AgBi2KS4 (#12); r2SCAN meta-GGA; formation energy per atom -0.61 eV per atom
GaGeK (#129); r2SCAN meta-GGA; formation energy per atom -0.22 eV per atom
TiPtSi (F-43m); r2SCAN meta-GGA; formation energy per atom -1.06 eV per atom
BaSe4SnTl2 (#121); r2SCAN meta-GGA; formation energy per atom -0.97 eV per atom
CNb2Si2Th (#123); DFT (PBE); formation energy per atom -0.63 eV per atom
F4S3Sb2Si (#5); r2SCAN+rVV10; formation energy per atom -1.80 eV per atom
CsCdScSe3 (Cmcm); r2SCAN meta-GGA; formation energy per atom -1.47 eV per atom
Bi3NiZr5 (#193); r2SCAN meta-GGA; formation energy per atom -0.51 eV per atom
AgGaHgSe3 (#9); r2SCAN+rVV10; formation energy per atom -0.41 eV per atom
Ag2GaITe2 (#119); HSE06 hybrid DFT; formation energy per atom -0.38 eV per atom
BrLaN2Th (#10); r2SCAN+rVV10; formation energy per atom -2.08 eV per atom
BaLaO9RbTi3 (#8); r2SCAN meta-GGA; formation energy per atom -3.33 eV per atom
O2Rb2Zn (#63); r2SCAN meta-GGA; formation energy per atom -1.35 eV per atom
Al4O9Sb2 (#148); r2SCAN meta-GGA; formation energy per atom -2.67 eV per atom
Br2CsGaO (#57); r2SCAN meta-GGA; formation energy per atom -1.73 eV per atom
SnSb4Te7 (P-3m1); r2SCAN+rVV10; formation energy per atom -0.16 eV per atom; vs experimental value: formation enthalpy -202.4 kJ/mol, or -0.1748 eV/atom (powder, 298 K, EMF of concentration cells)